DFT results

At the GGA-PBEsol level, wurtzite BP (space group P6₃mc) shows an energy relative to the zinc blende structure of 9.61 meV/atom.
According to r²SCAN, Ca₃WO₆ (space group R3̄) has a volume of 14 Å³ per atom. Measurements on Ca3WO6 (P21/c) find a volume of 12.91 Å³/atom (diffraction).